Calculated properties

Crystal  Symmetry  System  Theory  Remark  Calculated band gap [eV]  lab value
CaF2  Fm-3m  +0.5% uniaxial strain along [001]  PBE0@PBE  -  10.0  unstrained CaF2 (Fm-3m): band gap = 12.6 eV
hexagonal CdSe  -  under 2 GPa pressure  r²SCAN0  -  2.8  CdSe (hexagonal, P63mc) at ambient pressure: band gap = 1.7 eV
wurtzite AlAs  -  -  GW (G0W0 from PBE)  -  2.3  AlAs (F-43m): band gap = 2.16 eV
Sr2ZrTiO6  I4/m  -  LDA  -  2.5  -
InSnPBr  R3m  -  r²SCAN+rVV10  -  0.0  -
PdNb2S3Se3  -  two-dimensional structure, in-plane ε_xx = ε_yy = +4.8%  r²SCAN  -  0.0  -
PbTiO3  P4mm  -  HSEsol  -  2.7  -
WSSe  P-3m1  -  B3LYP  -  1.7  WSSe (P3m1): optical gap = 1.89 eV (film, 1 layer, 4 K, reflectance contrast and photoluminescence)
Hf2ZrTiS8  P2/m  [010] axis strained uniaxially by +1.5%  GW (G0W0 from PBE)  -  1.2  -
TiSiO4  P2  +3% biaxial strain in (010), no Poisson relaxation  LDA  -  3.4  -
Ta2O5  Cmmm  +0.75% (001) biaxial strain  revPBE  -  2.2  unstrained Ta2O5 (phase not stated): band gap = 4.2 eV (300 K)
SrMg2SnH8  P-3m1  -  HSE03  -  1.6  -
SnCdO2  P21/m  on the lattice of SnZnO2  r²SCAN+D3(BJ)  -  0.3  -
CaMn2Te3  P-3m1  -  LDA  not the ground state  0.0  -
Li2O  Pn-3m  -  GW (G0W0 from PBE)  -  4.4  Li2O (Fm-3m): optical gap = 6.6 eV (optical absorption)
alpha′-Ga2S3  Cc  -  PBE0@PBE  doubtful  3.5  band gap = 3.2 eV